Computed values

When HfSn3S7Se [P3m1] is calculated with PBE+D3(BJ), the volume is 22.7 Å³ per atom.

We ran PBE+D3(BJ) on black As (+1.5% strain applied along the [001] axis) and found that its volume is 21.9 Å³ per atom. Measurements on unstrained As (Cmce) find a volume of 22.13 Å³/atom (diffraction).

We ran DFT-PBE on In6Al2N7P [Cm] and found that its volume is 15.7 Å³ per atom.

We ran DFT (LDA) on CdMgSSe [R3m] and found that its volume is 24.6 Å³ per atom.

We ran DFT-r2SCAN on chalcopyrite ZnSnSb2 and found that its volume is 31.6 Å³ per atom.

When NbAsO5 [Cc] is calculated with SevenNet-l3i5 (machine-learned potential), the volume is 12.6 Å³ per atom.

When TiTa [Cmmm] (+1% (001) biaxial strain) is calculated with rSCAN, the volume is 17.6 Å³ per atom.

When B2 NiAl (at a pressure of 4 GPa) is calculated with PBE+D2, the volume is 11.5 Å³ per atom. In experiments on NiAl (Pm-3m) at ambient pressure, the volume is 11.96 Å³/atom (diffraction).

When ordered Zr0.2Ti0.8N [R-3m] (-0.8% (10-10) biaxial strain) is calculated with PET-OMat-S (machine-learned potential), the volume is 10.0 Å³ per atom.

We ran DFT-r2SCAN on KNaO [F-43m] (at a pressure of 20 GPa) and found that its volume is 13.7 Å³ per atom.

When Cd4Hg2SeSTe4 [C2] is calculated with PET-OMat-S (machine-learned potential), the volume is 33.7 Å³ per atom.

When PbBi5 [P-62m] (at a pressure of 3 GPa) is calculated with MACE-MPA-0 (machine-learned potential), the volume is 30.1 Å³ per atom.